{"formula": "Zr2Mn2Zn6CuHg", "sg": "R3m, #160", "case": "periodic 1/1 multilayer", "xc": "PBEsol", "volume per atom [Å3/atom]": 14.9}
{"formula": "rock salt lead selenide", "sg": "Fm-3m, #225", "observed": "volume = 28.67 Å³/atom (298 K, diffraction)", "xc": "WC", "volume per atom [Å3/atom]": 28.9}
{"formula": "Hf4Cr2ZnCd", "sg": "Pmmm, #47", "case": "periodic 2/2 multilayer", "xc": "MACE-MPA-0 (machine-learned potential)", "volume per atom [Å3/atom]": 18.3}
{"formula": "CoNiSi2", "sg": "P21", "xc": "PET-OMat-S (machine-learned potential)", "volume per atom [Å3/atom]": 11.1}
{"formula": "AgAuSnO2", "sg": "C2/c", "xc": "PBEsol", "volume per atom [Å3/atom]": 16.3}
{"formula": "Cr2Ru5Rh5", "sg": "Pmma", "case": "2 + 2 superlattice", "xc": "r²SCAN", "volume per atom [Å3/atom]": 13.3}
{"formula": "ScTiAu2", "sg": "P2/m, #10", "case": "periodic 2/2 multilayer", "xc": "PBEsol", "volume per atom [Å3/atom]": 17.6}
{"formula": "VWB4", "sg": "Pmma, #51", "case": "periodic 2/2 multilayer", "xc": "PBEsol", "volume per atom [Å3/atom]": 8.2}
{"formula": "NbS2", "sg": "R3m", "xc": "HSE06+D3(BJ)", "volume per atom [Å3/atom]": 17.7}
{"formula": "wolframite-type MnMoO4", "sg": "P2/c", "observed": "MnMoO4 (C2/m): volume = 14.23 Å³/atom (diffraction)", "xc": "PBEsol", "volume per atom [Å3/atom]": 10.9}
{"formula": "BaAu2Al2", "sg": "P4/nmm, #129", "xc": "PBEsol", "volume per atom [Å3/atom]": 22.0}
{"formula": "IrSnSe", "sg": "P2_1/c, #14", "xc": "r2SCAN+SOC", "volume per atom [Å3/atom]": 20.4}
{"formula": "Ti6AgAu", "sg": "Pm-3, #200", "case": "periodic 1/1 multilayer", "xc": "PBEsol", "volume per atom [Å3/atom]": 16.1}
{"formula": "ordered Cd0.5Hg0.5Se", "sg": "P4/mmm, #123", "case": "periodic 1/1 multilayer", "xc": "r²SCAN", "volume per atom [Å3/atom]": 23.4}
{"formula": "BaMg2Sb2", "sg": "I4/mmm, #139", "observed": "BaMg2Sb2 (P-3m1): volume = 31.92 Å³/atom (diffraction)", "xc": "HSE06", "volume per atom [Å3/atom]": 30.7}
{"formula": "VMo2Si3C6", "sg": "P3m1", "xc": "r²SCAN", "volume per atom [Å3/atom]": 11.4}
{"formula": "ordered Mg0.5Zn0.5S", "sg": "P3m1, #156", "case": "periodic 2/2 multilayer", "xc": "HSE06", "volume per atom [Å3/atom]": 21.3}
{"formula": "CrCoSi", "sg": "P6_3/mmc, #194", "xc": "LDA", "remark": "doubtful", "volume per atom [Å3/atom]": 10.6}
{"formula": "Co2Cu3Pd3", "sg": "Pmmm, #47", "case": "periodic 1/1 multilayer", "xc": "HSE06", "remark": "doubtful: it relaxed to a cell whose proportions differ from the given one's by over 8%", "volume per atom [Å3/atom]": 13.5}
{"formula": "V6AlGa", "sg": "Pm-3", "case": "1 + 1 superlattice", "xc": "PBEsol", "volume per atom [Å3/atom]": 13.4}
{"formula": "MgSnN2 (magnesium tin nitride)", "sg": "Cm, #8", "xc": "SCAN", "volume per atom [Å3/atom]": 13.9}
{"formula": "TaTiW2", "sg": "Pmmm, #47", "case": "periodic 3/3 multilayer", "xc": "PBEsol", "volume per atom [Å3/atom]": 16.0}
{"formula": "Mo2Ag2CuAl3", "sg": "P4mm, #99", "xc": "HSE06", "volume per atom [Å3/atom]": 15.2}
{"formula": "AlB2-type magnesium diboride", "observed": "volume = 9.68 Å³/atom (diffraction)", "xc": "WC", "volume per atom [Å3/atom]": 9.5}
{"formula": "BaSrNi2S6", "sg": "P-6m2, #187", "case": "periodic 1/1 multilayer", "xc": "r2SCAN+rVV10", "volume per atom [Å3/atom]": 20.6}
{"formula": "TlRbLi2TeSe", "sg": "Pmm2, #25", "case": "periodic 3/3 multilayer", "xc": "PBEsol", "volume per atom [Å3/atom]": 27.4}
{"formula": "Cu2GeSSe2", "sg": "Cmc21", "xc": "rSCAN", "volume per atom [Å3/atom]": 20.4}
{"formula": "Ti4SnSb", "sg": "P-6m2, #187", "case": "periodic 1/1 multilayer", "xc": "r²SCAN", "volume per atom [Å3/atom]": 18.2}
{"formula": "CaMg2InO", "sg": "P4/mmm, #123", "xc": "MACE-MPA-0 (machine-learned potential)", "volume per atom [Å3/atom]": 19.2}
{"formula": "MnCo", "sg": "Cmcm, #63", "xc": "PBEsol", "volume per atom [Å3/atom]": 10.1}
{"formula": "LaYTa2O8", "sg": "P2/c, #13", "case": "periodic 2/2 multilayer", "xc": "HSE06", "volume per atom [Å3/atom]": 13.0}
{"formula": "Zr2Si (dizirconium silicide)", "sg": "I4/mcm, #140", "observed": "volume = 19.39 Å³/atom (diffraction)", "xc": "HSE06", "volume per atom [Å3/atom]": 19.3}